Computed values

trigonal ordered Ta0.25Nb0.75Se2 [P-3m1, No. 164]
functional: HSE06+D3(BJ)
calculated bandgap energy: 0.00 eV

tetragonal Ti2Pd2GaSb [I-42d, No. 122]
functional: N12
calculated bandgap energy: 0.50 eV

trigonal CaBi2O6 [P-31m, No. 162]
functional: SCAN
calculated bandgap energy: 1.35 eV

tetragonal Mg4ZrZn5 (110) surface [P4/mmm, No. 123], film thickness 9.1 Å
functional: DFT-HSE06
calculated bandgap energy: 0.00 eV

tetragonal SrNi4Ga2 (101) surface [I4/mcm, No. 140], film thickness 7.9 Å
functional: DFT-HSE06
calculated bandgap energy: 0.00 eV

Sn, (110) film, about 8 Å thick, with Bi for the outermost Sn
functional: DFT-HSE06
calculated bandgap energy: 0.00 eV

orthorhombic CrPdAs (010) surface [Pnma, No. 62], film thickness 3.8 Å
functional: PBEsol+DMFT
calculated bandgap energy: 0.00 eV

CaLa2Ir, (11-20) thin film, ~8 Å thick, indexed on the ordered crystal's axes, outermost Ca replaced by Ba
functional: DFT-HSE06
calculated bandgap energy: 0.00 eV

MoSi2 [Pnma], (001) surface, 12.5 Å film
functional: HISS
calculated bandgap energy: 0.00 eV

triclinic Ba4GeBr4 [P-1, No. 2]
functional: r2SCANh
calculated bandgap energy: 1.05 eV

orthorhombic LaPTe (010) surface [Pnma, No. 62], film thickness 6.0 Å
functional: HSEsol
calculated bandgap energy: 0.00 eV

Y5P4S, (100) thin film, approximately 9 Å thick, {310} in cubic notation, with lanthanum replacing the outermost yttrium
functional: HSE03
calculated bandgap energy: 0.00 eV

KNaNb2S6 [Cm]
functional: Hartree-Fock
calculated bandgap energy: 5.73 eV

Ba4AgGe [C2/c]
functional: DFT-PBEsol
calculated bandgap energy: 0.00 eV

hexagonal ZrV2 (10-10) surface [P6_3/mmc, No. 194], film thickness 13.4 Å
functional: r2SCAN+D3(BJ)+SOC
calculated bandgap energy: 0.00 eV
observed: bulk ZrV2 (Fd-3m): band gap 0 eV (a metal, no gap)

BaGe3Te2Se2 [Pm]
functional: GW (G₀W₀@r2SCAN)
calculated bandgap energy: 0.50 eV

tetragonal AgSnBi (100) surface [I4mm, No. 107], film thickness 8.4 Å
functional: HISS
calculated bandgap energy: 0.00 eV

trigonal ordered GaSi0.5Ge0.5O3 [P31m, No. 157]
functional: DFT-PBEsol
calculated bandgap energy: 2.93 eV

hexagonal Ca6AuSb2 (10-10) surface [P-62m, No. 189], film thickness 7.1 Å
functional: DFT-PBEsol
calculated bandgap energy: 0.00 eV

cubic Mg2NH [Fd-3m, No. 227]
functional: LC-ωPBE
calculated bandgap energy: 6.60 eV

tetragonal Hf2CrN3 [I4/mmm, No. 139]
functional: PBEsol+DMFT
calculated bandgap energy: 0.00 eV

monoclinic RbKScSbTe4 [P2/m, No. 10]
functional: DD-PBE0
calculated bandgap energy: 1.60 eV

Sc2HfGa, (110) thin film, ~9 Å thick, indexed on the ordered crystal's axes, outermost Ga replaced by Pb
functional: DFT-HSE06
calculated bandgap energy: 0.00 eV

hexagonal Rh2Sn3 (11-20) surface [P6_3/mmc, No. 194], film thickness 6.3 Å
functional: DFT-PBEsol
calculated bandgap energy: 0.00 eV

tetragonal CaMg4Ge3 [P4/mmm, No. 123]
functional: DFT-PBEsol
calculated bandgap energy: 0.00 eV

monoclinic SnSSe [C2/m, No. 12], freestanding sheet, layer count 1
functional: HSE06+D3
calculated bandgap energy: 1.67 eV
observed: SnSSe (alloy, P-3m1): band gap 1.59 eV (nanostructure, diffuse reflectance)

W3MoC4 [P-6m2]
functional: r2SCAN+SOC
calculated bandgap energy: 0.00 eV

tetragonal Ba4CaZn [P4/mmm, No. 123]
functional: DFT-HSE06
calculated bandgap energy: 0.00 eV

orthorhombic Sc3InCr2O12 [Amm2, No. 38]
functional: DFT-HSE06
calculated bandgap energy: 3.24 eV

In3Te [R-3m]
functional: TM
calculated bandgap energy: 0.00 eV

LaLuO3 [R-3], (10-11) surface, 9.6 Å film
functional: DFT-r2SCAN
calculated bandgap energy: 3.14 eV
observed: bulk LaLuO3 (perovskite, Pnma): optical gap 5.6 eV

Cd3HgS4 [Amm2]
functional: vdW-DF3-opt1
calculated bandgap energy: 0.42 eV